First-principles data

clean c-TaN(100) with a distorted structure, surface Ta atom (bonded to 5 N and H; 0.7 Å below the adsorbate-free surface's top heavy atom) beside intact adsorbed Sn(NMe2)4, adsorbate coverage of 0.65 per nm² / r2SCAN on r2SCAN+rVV10 geometries (remark: the thin slab distorts; the surface is metastable, as it has a lower form; at best metastable, as a reacted form is lower) / Bader atomic charge q(Ta) in the electronic ground state: 1.70 e / final-state Bader charge of Ta, including the core-hole charge: 1.19 e
solid-phase Pt₂(CO)₂Cl₄, molecular crystal, SG P42/m, 2 f.u./primitive cell / r2SCAN-D4//rev-vdW-DF2 (remark: the same calculation in rev-vdW-DF2 missed its lab check on differences between like compounds; melting and decomposition are ignored; this method overstates metal-organics' vapor pressures, on average over tenfold) / log10 of the vapor pressure in Pa at -25 °C: 0.5 / log10 of the vapor pressure in Pa at 25 °C: 3.1 / log10 of the vapor pressure in Pa at 75 °C: 5.0 / sublimation point at 1 Torr: 277 K
fluorinated bixbyite In2O3(111), with 10.1 F per nm², recoil ejection of F from the surface, PKA: outermost F with 1 F–In bond to the surface, E_PKA = 4.362 eV, direction: outward normal, cell: 1.78 nm², temperature: 0 K, one trajectory / r2SCAN molecular dynamics / E_kin,⊥ of the F atom at 8.41 fs: 3.29 eV / E_kin,⊥ of the F atom at 18.72 fs: 1.99 eV / E_kin,⊥ of the F atom at 31.9 fs: 1.23 eV / E_kin,⊥ of the F atom at 45.11 fs: 0.93 eV / E_kin,⊥ of the F atom at 62.72 fs: 0.77 eV
amorphous multicomponent oxide with In, Ga and Zn cations in a mole ratio of 1:1:2, O atom (bonded to 1 Ga and 2 Zn; to 1 In, 1 Ga and 2 Zn without the defect; 3.10 Å from the defect) at two interstitial H from a split H2 (charge 0; as one H on metal and a hydroxyl; the metals nearest to either H are Zn at 1.6 Å, Zn at 2.5 Å, In at 2.6 Å, In at 2.6 Å and In at 2.8 Å) / r2SCAN meta-GGA (remark: not checked against measurements; a learned potential made the glass; with the core hole its sign may differ) / initial-state ΔBE(O 1s) vs. the O mean in the defect-free film: 0.07 eV / initial-state contribution to the O 1s binding energy shift, referenced to the same atom with no defect present: -0.19 eV
iridium monosilicide in Pnma, orthorhombic / r2SCAN meta-GGA / ΔHf: -0.73 eV atom⁻¹; vs expt.: formation enthalpy -127.6 kJ/mol (powder, high-temperature mixing calorimetry)
N on O's site near the interface of amorphous HfO2 on amorphous InGaZn4O7, 0.8 Å into the amorphous InGaZn4O7 from interface 2, at a site bonded to 1 Hf + 1 In + 2 Zn / HSE06 hybrid DFT (remark: one site in one model; the glass itself may hold the carrier; includes a wider rearrangement of the stack; not converged with the cell's size; this method missed its lab check; includes rebonding) / configuration coordinate displacement ΔQ for the +4/-1 transition: 35.9 amu^½ Å
layer of adsorbed CH₃O on Al-terminated D0₂₃-ZrAl₃(110), cell cross-section 1.47 nm^2 / optB88-vdW//rev-vdW-DF2 (remark: not checked against measurements; the surface itself rearranges; may be far too high, as forms that rebuild the surface were set aside) / ΔEf per adsorbate at θ = 11.6 nm⁻² (ref. CH₄(g), H₂O(g), H₂(g)): -0.24 eV / ΔEf per adsorbate at θ = 12.9 nm⁻² (ref. CH₄(g), H₂O(g), H₂(g)): -0.04 eV
fluorinated rutile SnO2(110), with 9.3 F per nm², reaction Sn(C2H5)* + F* + C2H6(g) → Sn(C2H5)2* + HF(g) at a top Sn atom (originally bonded to 5 O and 1 F), 1.29 nm² cell / HSE06-D3(BJ)//r2SCAN+rVV10 (remark: not checked against measurements; a state may be metastable; sensitive to the slab's thickness) / ΔE of ligand uptake: 3.23 eV
elemental silver in Fm-3m, cubic, Ir substituting for Ag at the (111) coherent twin boundary / r2SCAN (VASP) (remark: this method missed its lab check) / change in fault energy per 1% of sites, estimated for a dilute random solid solution: 1.2 mJ/m²
HCl(aq) + Al(OH)₂(NHAlF₂(H₂O))(H₂O)(aq) → Al(OH)₂(NH₂)(H₂O)(aq) + AlF₂Cl(H₂O)(aq), pure water as a continuum only, non-dissociated solutes at 1 mol/L / DLPNO-CCSD(T)/CBS//B3LYP-D4 plus ωB97M-V/SMD solvation (remark: checked against only a few measurements) / ΔG of reaction (25 °C): -65.0 kJ/mol
Ru in P63/mmc, F-F pair (F off-centre on a vacant Ru site), 96-site supercell, 2.22 Å apart, on lattice sites 2.65 Å apart, sharing no host neighbours, each F beside 2 Ru / r2SCAN meta-GGA (remark: this method missed its lab check on indium's pairs in Cu and Ag; may include binding to the vacancy beside F) / binding energy (positive for attraction): 1.528 eV
zinc-blende gallium(III) arsenide in F-43m, cubic, interstitial H next to Se on the As site, +1 charge state, S = 1/2, near-C3v symmetry / HSE06 hybrid DFT (remark: this charge is never the stable one) / total spin population on the As atoms: 0.19 electrons / total spin population on the Ga atoms: 0.21 electrons / total spin population on the H atoms: 0.22 electrons / total spin population on the Se atoms: 0.37 electrons
N on O's site with added F near the interface of amorphous Al2O3 on amorphous InGaZnO4, 6.5 Å into the amorphous InGaZnO4 from interface 1 / HSE06 hybrid DFT (remark: one site in one model; includes a wider rearrangement of the stack; an unsure charge correction; its depth differs with its charge; not checked against measurements) / passivation reaction energy referenced to F₂ molecules, with the Fermi level at mid-gap of amorphous InGaZnO₄ (negative = exothermic): -3.15 eV / reaction energy of passivation by HF with release of 1/2 H₂, Fermi level at midgap of amorphous InGaZnO₄ (negative = exothermic): -0.24 eV
amorphous Ga-Zn oxide (Ga:Zn = 1:5), Zn atom (bonded to 4 O; 3.03 Å from the defect) at interstitial H (charge -1; as H on metal; nearest metals Zn at 1.5 Å, Zn at 2.0 Å, Zn at 2.7 Å, Zn at 2.8 Å and Zn at 3.0 Å) / LAK on r2SCAN geometries (remark: such values missed their lab check; a learned potential made the glass; usually not the lowest form at this charge) / ⁶⁷Zn NMR quadrupolar coupling parameter C_Q: 27.5 MHz
individual Ni adatom at the Pd(111) B-step with triangular microfacets / transition-state theory on RPBE with PBEsol's prefactor (remark: the same calculation in r2SCAN+rVV10 missed its lab check on barriers; the slab's magnetism may be an artefact) / Γ_hop per path on the terrace at 25 °C: 1e+10 s⁻¹ / Γ_hop per path on the terrace at 100 °C: 3.1e+10 s⁻¹ / Γ_hop per path on the terrace at 250 °C: 1.1e+11 s⁻¹
bare m-ZrO₂(-111) surface, surface O atom (bonded to 2 Zr, and to Si of the adsorbate; 0.1 Å above the adsorbate-free surface's top heavy atom) beside intact adsorbed SiH(NMe2)3, adsorbate coverage of 0.75 per nm² / r2SCAN ΔSCF on r2SCAN+rVV10 geometries (remark: its lab check passed, but had no case like this) / O 1s binding energy (referenced to the vacuum level of the adsorbate-free surface, calibrated to one measured line): 535.28 eV / XPS chemical shift of O 1s from the substrate component: 0.13 eV / initial-state part of BE(O 1s) − BE(substrate O 1s): -0.38 eV / final-state (screening) contribution to the O 1s binding energy shift from the substrate line: 0.51 eV
scandium mononitride in Fm-3m, cubic, (111)[11-2] shear loading, all other σij = 0 / r2SCAN meta-GGA (remark: past the first instability in r2SCAN) / interatomic distance of the most elongated Sc-N neighbor pair at 10.5% applied shear strain: 2.319 Å / interatomic distance of the most elongated Sc-N neighbor pair at 14% applied shear strain: 2.347 Å / interatomic distance of the most elongated Sc-N neighbor pair at 17.5% applied shear strain: 2.377 Å / interatomic distance of the most elongated Sc-N neighbor pair at 21% applied shear strain: 2.410 Å / interatomic distance of the most elongated Sc-N neighbor pair at 24.5% applied shear strain: 2.445 Å / interatomic distance of the most elongated Sc-N neighbor pair at 28% applied shear strain: 2.482 Å
AlH3(N(CH3)3) adsorbed on Rh(111) precovered with 1.9 acac per nm², 1.57 nm² cell, acac: acetylacetonate / rev-vdW-DF2 (remark: it may split as it lands) / nearest-neighbour Al_ads–Rh_surf distance: 2.36 Å / nearest-neighbour H_ads–Rh_surf distance: 1.62 Å / intra-adsorbate Al–N bond length: 1.99 Å / intra-adsorbate C–N bond length: 1.49 Å / maximum Al–H bond distance in the adsorbate: 1.99 Å
vanadium aluminum carbide in P6₃/mmc, hexagonal, Fe diffusion via vacancies, on the Al sublattice, in a pair with one Al vacancy / optB86b-vdW on r2SCAN geometries (remark: the same calculation in r2SCAN missed its lab check; diffusion in real samples may be far faster) / Ea for diffusion, equilibrium cv, vs. bulk Al: 3.83 eV
amorphous In-Ga-Zn oxide (In:Ga:Zn = 1:4:1), O atom (bonded to 1 In and 3 Ga; 3.22 Å from the defect) at interstitial H (charge -1; as a hydroxyl; nearest metals Ga at 2.5 Å, Ga at 2.5 Å, Ga at 2.7 Å, Ga at 2.9 Å and Zn at 2.9 Å) / r2SCAN meta-GGA (remark: such values missed their lab check; a learned potential made the glass; metals trap two of the electrons, and in HSE06 such forms are almost never as stable as charge +1; includes a lasting rearrangement of the glass) / C_Q(¹⁷O): 3.44 MHz / asymmetry parameter η of the electric field gradient tensor: 0.85
clean amorphous InGaZnO₄ surface, band of the rock of CH3 bonded to Ga (2 modes per cell) at the reacting site after the step AlMe2* → AlMe* + Me* (earlier: AlMe3 monomer dissociates at its bond to Me), supercell cross-section 1.2 nm² / GGA-PBEsol (remark: such values missed their lab check in r2SCAN+rVV10; one small patch, and a learned potential made the glass; the product may have lower forms) / harmonic freq. (intensity-weighted avg.): 744 cm⁻¹
wurtzite zinc(II) oxide in P6₃mc, hexagonal, Bi on the Zn site, total magnetization (μB): 0 for q = +3, 1 for q = +2 / DD-r2SCAN (remark: such values missed their lab check) / lattice relaxation energy in charge state +3, starting from the relaxed structure of charge state +2: 1.11 eV / lattice relaxation energy in charge state +2, starting from the relaxed structure of charge state +3: 1.20 eV
amorphous multicomponent oxide with In, Ga and Zn cations in a mole ratio of 3:2:1, O atom (bonded to 2 In and 1 Ga; 3.06 Å from the defect) at interstitial H (charge -1; as H on metal; nearest metals In at 1.8 Å, Ga at 2.4 Å, Ga at 2.9 Å, In at 2.9 Å and Zn at 3.0 Å) / HSE06 on r2SCAN geometries (remark: such values missed their lab check; a learned potential made the glass; usually not the lowest form at this charge) / C_Q(¹⁷O): 4.96 MHz
In-Zn-O in the amorphous phase (In:Zn at. ratio 1:3), Zn atom (bonded to 4 O at 1.95 to 2.04 Å), pristine, quenched model 7 / r2SCAN meta-GGA (remark: such values missed their lab check; a learned potential made the glass) / ⁶⁷Zn NMR quadrupolar coupling parameter C_Q: 17.7 MHz / asymmetry parameter η of the electric field gradient tensor: 0.38